* AsTe (space group Fm-3m), +1% biaxial strain in the (111) plane: DFT (LDA) volume 25.0 Å³/atom
* Nb2AsP (space group Imm2): SevenNet-0 (machine-learned potential) volume 17.1 Å³/atom
* Al4TeSe2S (space group P3m1): PBE+D2 volume 25.2 Å³/atom
* BaSrF4 (space group P4/mmm), +2% biaxial strain in the (100) plane: DFT-PBE volume 19.0 Å³/atom
* Ag3W4 (space group Fmm2): DFT-PBE volume 16.7 Å³/atom
* Ta2CaBaO6 (space group P4/mmm), at 3 GPa: DFT-PBE volume 13.3 Å³/atom
* cubic cesium tin chloride (space group Pm-3m): RPBE volume 37.9 Å³/atom; vs experimental value: volume = 33.35 Å³/atom (diffraction)
* Ge2SiC (space group P-6m2), at 2 GPa: rev-vdW-DF2 volume 18.0 Å³/atom